First-principles data

* double perovskite Cs2AgInF6 (Fm-3m, #225), uniaxially strained by +3% along [001], zero transverse strain: GLLB-SC (remark: doubtful) direction-averaged hole mass m_h (harmonic mean) 1.611 m_0
* In2Ga3AuAs6 (P3m1, #156): DFT (LDA) ΔE_f -0.1 eV per atom
* ordered Sr0.5Ca0.5ZrO3 (I-42m, #121): HSE06@PBE calculated minimum direct band gap 5.693 eV
* CaFe2Se4 (I41/amd): MACE-MPA-0 (machine-learned potential) (remark: doubtful: it relaxed to a cell whose proportions differ from the given one's by over 8%) bulk modulus 54 GPa
* InN (P63/mmc, #194): r2SCAN+rVV10 energy difference ΔE with respect to the wurtzite phase 326.9 meV per atom
* NiWO4 (P2/c), -3.6% uniaxial strain along [001]: DFT-PBEsol direction-averaged hole mass m_h (harmonic mean) 0.985 m_0, largest single-site spin moment (m_max) 1.506 Bohr magnetons, elastic strain energy 10.67 meV per atom, σ (uniaxial, tension positive) -8.787 GPa; vs measured: unstrained NiWO4 (P2/c): ordered moment 2.25 μB (single crystal, for Ni, single-crystal neutron diffraction)
* Li2FeTe2 (P-4m2, #115), spin-polarized, FM: DFT-PBE net spin moment 0.8 μB/atom
* Sr2ZrTiO6 (Pmna): SevenNet-l3i5 (machine-learned potential) volume 13 A^3/atom